{"compound": "TiZn₂SiO₆", "space_group": "P4/mmm, tetragonal", "method": "SevenNet-l3i5 (machine-learned potential)", "C44 [GPa]": 72.09}
{"compound": "wurtzite cadmium(II) telluride", "space_group": "P6₃mc, hexagonal", "method": "SevenNet-0+D3(BJ) (machine-learned potential)", "C44 [GPa]": 7.33, "ν (Hill average)": 0.403, "longitudinal sound velocity vl (polycrystalline) [km/s]": 2.981, "shear sound speed (polycrystalline) [km/s]": 1.199, "Debye temperature from elastic constants [K]": 123.8, "lab value": "CdTe (F-43m): Debye temperature = 164 K (from elastic constants); CdTe (zincblende, F-43m): Poisson's ratio = 0.41, longitudinal speed of sound = 3.4 km/s (300 K), transverse speed of sound = 1.7 km/s (300 K)"}
{"compound": "Au", "space_group": "Fm-3m", "method": "PBE+D3(BJ)", "C44 [GPa]": 37.76, "ν (Hill average)": 0.427, "longitudinal sound velocity vl (polycrystalline) [km/s]": 3.229, "shear sound speed (polycrystalline) [km/s]": 1.153, "Debye temperature from elastic constants [K]": 151.1, "lab value": "C44 = 42.3 GPa, Poisson's ratio = 0.42 (fcc), longitudinal speed of sound = 3.24 km/s (approximate), transverse speed of sound = 1200 m/s (293 K, hard-drawn), Debye temperature = 175 K (Bloch-Grüneisen fit to resistivity)"}
{"compound": "InBP₂", "space_group": "P4̄m2, tetragonal", "method": "PET-MAD-S 1.6 (machine-learned potential)", "C44 [GPa]": 58.74, "ν (Hill average)": 0.277, "empirical-model Hv [GPa]": 8.339, "longitudinal sound velocity vl (polycrystalline) [km/s]": 6.388, "shear sound speed (polycrystalline) [km/s]": 3.550, "Debye temperature from elastic constants [K]": 451.1}
{"compound": "B2 ruthenium monoaluminide", "method": "PBEsol", "C44 [GPa]": 136.9, "ν (Hill average)": 0.277, "longitudinal sound velocity vl (polycrystalline) [km/s]": 6.819, "shear sound speed (polycrystalline) [km/s]": 3.789, "Debye temperature from elastic constants [K]": 531.7, "lab value": "Poisson's ratio = 0.28 (polycrystal, experimental column of Table 8)"}
{"compound": "ordered AlP₀.₂₅As₀.₅Sb₀.₂₅", "space_group": "P3m1, trigonal", "method": "PET-MAD-S 1.6 (machine-learned potential)", "C44 [GPa]": 31.60, "ν (Hill average)": 0.264, "empirical-model Hv [GPa]": 5.564, "longitudinal sound velocity vl (polycrystalline) [km/s]": 5.672, "shear sound speed (polycrystalline) [km/s]": 3.212, "Debye temperature from elastic constants [K]": 369.4}
{"compound": "ordered Ta₀.₅Nb₀.₅Te₄", "space_group": "P422, tetragonal", "method": "PBE", "C44 [GPa]": 11.94}
{"compound": "MoZr₂N₃", "space_group": "P3̄m1, trigonal", "method": "PET-OMat-S (machine-learned potential)", "C44 [GPa]": 171.7, "ν (Hill average)": 0.344, "longitudinal sound velocity vl (polycrystalline) [km/s]": 6.876, "shear sound speed (polycrystalline) [km/s]": 3.355, "Debye temperature from elastic constants [K]": 498.1}
{"compound": "FeInO₃", "space_group": "R3̄c, rhombohedral", "method": "SevenNet-0 (machine-learned potential)", "C44 [GPa]": 49.03, "ν (Hill average)": 0.344, "longitudinal sound velocity vl (polycrystalline) [km/s]": 5.602, "shear sound speed (polycrystalline) [km/s]": 2.732, "Debye temperature from elastic constants [K]": 402.4}
{"compound": "WAlN₂", "space_group": "P3̄m1, trigonal", "method": "PET-OMat-S (machine-learned potential)", "C44 [GPa]": 201.0, "ν (Hill average)": 0.236, "longitudinal sound velocity vl (polycrystalline) [km/s]": 7.370, "shear sound speed (polycrystalline) [km/s]": 4.332, "Debye temperature from elastic constants [K]": 677.9}
{"compound": "TaTiO₄", "space_group": "R3̄m, rhombohedral", "method": "CHGNet 0.3.0 (machine-learned potential)", "C44 [GPa]": 124.0, "ν (Hill average)": 0.358, "longitudinal sound velocity vl (polycrystalline) [km/s]": 6.685, "shear sound speed (polycrystalline) [km/s]": 3.145, "Debye temperature from elastic constants [K]": 488.9}
{"compound": "Mg₄PbP₂Bi₂", "space_group": "P4/mmm, tetragonal", "method": "MACE-MPA-0 (machine-learned potential)", "C44 [GPa]": 8.45, "ν (Hill average)": 0.357, "longitudinal sound velocity vl (polycrystalline) [km/s]": 3.427, "shear sound speed (polycrystalline) [km/s]": 1.617, "Debye temperature from elastic constants [K]": 177.0}
{"compound": "CuAgY₂Cl₈", "space_group": "P4̄, tetragonal", "method": "SevenNet-l3i5 (machine-learned potential)", "C44 [GPa]": 4.52}
{"compound": "MnTa₃S₆", "space_group": "P6₃/mcm, hexagonal", "method": "MACE-MPA-0 (machine-learned potential)", "C44 [GPa]": 41.15, "ν (Hill average)": 0.115, "longitudinal sound velocity vl (polycrystalline) [km/s]": 4.036, "shear sound speed (polycrystalline) [km/s]": 2.662, "Debye temperature from elastic constants [K]": 331.6}
{"compound": "Pd₉Fe", "space_group": "P6̄m2, hexagonal", "method": "EAM (force field)", "C44 [GPa]": 36.95}
{"compound": "TaSi₃C₄", "space_group": "P3m1, trigonal", "method": "PET-OMAD-S (machine-learned potential)", "C44 [GPa]": 80.38, "ν (Hill average)": 0.255, "longitudinal sound velocity vl (polycrystalline) [km/s]": 8.046, "shear sound speed (polycrystalline) [km/s]": 4.615, "Debye temperature from elastic constants [K]": 680.9}